{"formula": "GdScO3", "sg": "Pnma", "case": "+2% uniaxial strain along [100]", "xc": "PBEsol", "lattice parameter a [angstrom]": 5.830, "b-axis length [angstrom]": 7.843, "c-axis lattice parameter [angstrom]": 5.414, "ρ_calc [g/cm3]": 6.713, "average nearest-neighbor distance ⟨d_NN⟩ [angstrom]": 2.117, "minimum first-shell coordination distance d_min of Sc [angstrom]": 2.083, "expt.": "GdScO3 (Pnma): a = 5.742, b = 7.926, c = 5.482 Å (diffraction, on the paper's own axes); unstrained GdScO3 (perovskite, Pnma): density = 6.638 g/cm³ (from unit-cell volume)"}
{"formula": "monoclinic NbIr", "sg": "P2/m", "xc": "PBEsol", "calculated energy gap [eV]": 0.00, "expt.": "NbIr (phase not stated): band gap = 0 eV (a metal, no gap)"}
{"formula": "trigonal InMnVBr6", "sg": "P312", "xc": "PBEsol", "remark": "without LO-TO splitting", "highest optical phonon frequency at Γ [cm⁻¹]": 240}
{"formula": "β-Si3N4", "case": "+3.38% [0001]/[1-100] shear strain", "xc": "r²SCAN", "remark": "without LO-TO splitting", "highest optical phonon frequency at Γ [cm⁻¹]": 1069, "expt.": "unstrained Si3N4 (P63/m): highest zone-centre phonon = 1047 cm⁻¹ (Raman)"}
{"formula": "V2RhGa", "sg": "P4/mmm", "xc": "PBEsol", "remark": "doubtful", "avg. Fermi velocity v_F [10⁵ m/s]": 3.079}
{"formula": "PtCd2In", "sg": "P4/mmm", "xc": "mBEEF", "E_form [eV atom⁻¹]": -0.14}
{"formula": "monoclinic Ni3Ag", "sg": "C2/m", "xc": "MACE-MPA-0 (machine-learned potential)", "atomic volume [A^3/atom]": 12.8}
{"formula": "tetragonal AuInSn2", "sg": "P4mm", "xc": "HSE06", "remark": "doubtful: it relaxed to a cell whose proportions differ from the given one's by over 8%", "frequency of the lowest Γ-point optical mode (negative values denote imaginary frequencies) [cm⁻¹]": 13.50}
{"formula": "tetragonal Ti3TaRu4", "sg": "P4/mmm", "xc": "AM05", "calculated energy gap [eV]": 0.00}
{"formula": "tetragonal ScIr2In", "sg": "P4/mmm", "xc": "PET-OMat-S (machine-learned potential)", "E_form [eV atom⁻¹]": -0.63}
{"formula": "CdHg2MgTe4", "sg": "I-4", "xc": "SG4", "directional harmonic mean hole mass ⟨1/m_h*⟩⁻¹ [m0]": 0.110}
{"formula": "rhombohedral NaMnCl3", "sg": "R-3", "case": "(11-20)-plane biaxial strain: +3%, cell clamped out of plane", "xc": "r²SCAN+rVV10", "largest local spin magnetic moment μ_spin [Bohr magnetons]": 4.602}
{"formula": "In2Al2P3As", "sg": "P-4m2", "xc": "LDA (VWN)", "calculated lowest direct band-gap energy E_dir [eV]": 0.988}
{"formula": "tetragonal LiZn2GaS4", "sg": "I-42m", "xc": "PBEsol", "calculated lowest direct band-gap energy E_dir [eV]": 2.486}
{"formula": "InAl2P3", "sg": "I-4m2", "case": "+3% uniaxial strain along [001], other dimensions held", "xc": "PBEsol", "strain energy [meV atom⁻¹]": 6.827, "axial stress under uniaxial loading (tensile positive) [GPa]": 3.322}
{"formula": "monoclinic ScVO4", "sg": "P2/c", "case": "-2.4% strain along the [010] axis, no transverse cell relaxation", "xc": "HSE06", "calculated lowest direct band-gap energy E_dir [eV]": 3.592, "expt.": "unstrained ScVO4 (I41/amd): optical gap = 3.49 eV (77 K, lowest band of the luminescence excitation spectrum)"}
{"formula": "CsAcSeS", "sg": "P2/m", "xc": "r²SCAN", "atomic volume [A^3/atom]": 37.2}
{"formula": "monoclinic Ta2MoCB2", "sg": "Pm", "xc": "PBEsol", "ρ(300 K) [μΩ-cm]": 44.8}
{"formula": "tetragonal Mg2CuSi2", "sg": "P4/mbm", "xc": "LDA", "remark": "doubtful: it includes the strain energy of another functional's geometry", "E_form [eV atom⁻¹]": -0.07}
{"formula": "rhombohedral Li2AgBiF6", "sg": "R3", "xc": "PET-MAD-S 1.6+D3(BJ) (machine-learned potential)", "remark": "without LO-TO splitting", "highest optical phonon frequency at Γ [cm⁻¹]": 457}
{"formula": "Cs2FeCdC6N6", "sg": "Fm-3m", "case": "at 8 GPa", "xc": "HSE06", "atomic volume [A^3/atom]": 17.4}
{"formula": "tetragonal HfNi2Si2", "sg": "I4/mmm", "xc": "HSEsol", "electronic DOS in a window of about ±0.2 eV centered on the Fermi energy [states/eV per atom]": 0.335}
{"formula": "rhombohedral MgCdZnTeO6", "sg": "R3", "xc": "PBEsol", "effective mass of electrons [m0]": 0.25}
{"formula": "hexagonal MnAgGa", "sg": "P63/mmc", "xc": "PET-OMat-S (machine-learned potential)", "Hill-averaged shear modulus G_H [GPa]": 23.81, "E_VRH [GPa]": 65.32, "C11 [GPa]": 135.6, "C12 [GPa]": 103.6, "C13 [GPa]": 41.50, "C33 [GPa]": 131.3}